Computed values

Crystal, Space group, expt., Functional, Atomic volume [Å^3/atom]
Au3TlS2, "Ima2, No. 46", -, DFT (r2SCAN), 23.9
In2AsP, P-4m2, -, hybrid DFT (HSE06), 27.1
zircon lutetium orthovanadate, -, "volume = 12.80 Å³/atom (298 K, diffraction)", r2SCAN+U, 12.8
Fe2BiGdO6, "Pmn2_1, No. 31", -, hybrid DFT (HSE06), 11.7
Ga6LiSi, "Imm2, No. 44", -, r2SCAN+rVV10, 20.9
Al4Na4Si19, "I-43m, No. 217", -, DFT (r2SCAN), 20.4
Al9Mg5YC10, "Cm, No. 8", -, r2SCANh, 11.8
TiMgAs2O6, "P3m1, No. 156", -, DFT (r2SCAN), 13.6
InTa2Se4, R-3m, -, DFT (r2SCAN), 23.6
Sn4CuCs3, "Pmmn, No. 59", -, hybrid DFT (HSE06), 43.5
Bi2Al9CaSb7Te, "R3m, No. 160", -, DFT (r2SCAN), 30.3
MnCd2RbCsTe4, "Ima2, No. 46", -, r2SCAN+rVV10, 36.0
Hf2BeSi, Amm2, -, DFT (r2SCAN), 16.3
In2LiGeSb, "I2_12_12_1, No. 24", -, r2SCAN+rVV10, 26.4
TaLiK2Se2S2, "Fmm2, No. 42", -, r2SCAN+rVV10, 25.8
BeNiYB, "Cmcm, No. 63", -, DFT (r2SCAN), 12.7
B31 rhodium germanide, -, volume = 15.01 Å³/atom (diffraction), DFT (r2SCAN), 15.1
Pt7ScCa2P3, "I-4m2, No. 119", -, DFT (r2SCAN), 17.0
LiPd2Te, Fm-3m, -, DFT (r2SCAN), 16.4
UBa2LiO4N, "Cmme, No. 67", -, DFT (r2SCAN), 16.4
Ni2SbAs, "P-6m2, No. 187", -, DFT (r2SCAN), 15.7
Ge4S5, "P-3m1, No. 164", -, DFT-PBEsol, 19.0
WTl4O5, "I4, No. 79", -, r2SCAN+rVV10, 17.7
YSc2O4, Cmcm, -, DFT (r2SCAN), 11.8
Sn5P12S5, "Pm, No. 6", -, r2SCAN+rVV10, 22.8
Nb4Zr4AgBa4K3O24, "P-43m, No. 215", -, DFT (r2SCAN), 13.8
Ti3HfO8, "P-1, No. 2", -, DFT (r2SCAN), 10.2
pentavanadium octasulfide, "C2/m, No. 12", -, DFT (r2SCAN), 19.2
NaC6, "R3m, No. 160", -, DFT (r2SCAN), 10.6
Y2O2Te, I4/mmm, -, hybrid DFT (HSE06), 19.1
GaInCdGeN4, "Pc, No. 7", -, DFT (r2SCAN), 13.2
TiMg6O8, "Fm-3m, No. 225", -, DFT (r2SCAN), 10.0